Computed values

[r2SCAN] triclinic Al₂Fe₃Si₃ in P1̄: shear modulus = 132 GPa, Young's modulus = 321 GPa [experiment: shear modulus = 102 GPa (polycrystal, 98% dense, ultrasonic sound velocities), Young's modulus = 249 GPa (polycrystal, 98% dense, ultrasonic sound velocities)]
[optB86b-vdW] monoclinic Sn₃S₂Br₂ in C2/m: magnetization M = 0.00 μB per atom
[phonons alone in r2SCAN, at 300 K] orthorhombic Cu₃Pd₄La₂ in Cmce: electron mean free path λ at 300 K (r2SCAN, with any SOC correction) = 6.4 nm, resistivity due to electron-phonon scattering at 300 K = 38.89 μΩ-cm
[r2SCAN+rVV10] trigonal SrAs₂O₆ in P3̄1m: bulk modulus K = 130 GPa
[r2SCAN] CuMg2GaSe4 in I-42m: r2SCAN-calculated ε_inf = 6.13
[PBE0] palmierite-type V₂Sr₃O₈: average volume per atom = 14.1 Å³/atom [experiment: volume = 14.10 Å³/atom (diffraction)]
[r2SCAN] orthorhombic Cr₃BO₆ in Pnma: phonon MFP at 50% of cumulative κL at 300 K from the Boltzmann transport equation with r2SCAN = 137.2 nm, four-phonon (4ph) share of scattering among the phonons responsible for heat transport at 300 K from the Peierls–Boltzmann equation in r2SCAN = 2.0 %
[r2SCAN] CuInTeS in Cc, (010) surface: γ_surf = 0.39 J m⁻²
[HSE06] orthorhombic BeCdSe₂ in Pna2₁: calculated energy band gap = 2.82 eV
[Boltzmann equation in r2SCAN+rVV10] monoclinic SbS₂ in C2/m: proportion of κL due to wave-like phonon tunnelling at 300 K (Boltzmann equation, r2SCAN) = 16.26 %, mean phonon Γ/ω at 300 K (r2SCAN BTE) = 6.67 %, average κL at 300 K (BTE, r2SCAN) = 1.78 W/m·K
[r2SCAN] Ba3Ir(CN)3 in P63/m: largest principal effective mass of holes = 3.38 m0, VB1–VB2 splitting at the VBM = 0.00 eV, smallest separation ΔE_min to the next band for near-edge hole states = 0.00 eV, absolute VBM offset between spin channels = 0.00 eV
[r2SCAN] trigonal ScLaTeO₆ in P312: calculated min. direct gap = 3.90 eV
[r2SCAN] ScHf2C3 in P-3m1: magnetization M = 0.00 μB per atom
[an independent-particle absorption spectrum (r2SCAN, shifted to HSE06's gap)] In2O3 in Pbcn: calculated absorption onset relative to the band gap = 0.50 eV, 589 nm birefringence = 0.014, index of refraction at 589 nm = 2.13 [experiment: In2O3 (Ia-3): refractive index = 2.043 (single crystal, at 800 nm)]
[r2SCAN+rVV10] monoclinic VTaC in P2/m: calculated energy band gap = 0.00 eV
[G0W0 from r2SCAN] Sc₂MgS₄ thiospinel: fast impact-ionisation onset E_onset (electrons, G0W0) = 6.72 eV, calculated G0W0 quasiparticle gap used in the ionisation rate calculation = 3.38 eV, hole energy at the onset of rapid impact ionization from G₀W₀ = 11.6 eV, G0W0 electron lifetime at 15 eV above the CBM = 0.55 fs [experiment: band gap = 3.0 eV (powder, 300 K, optical)]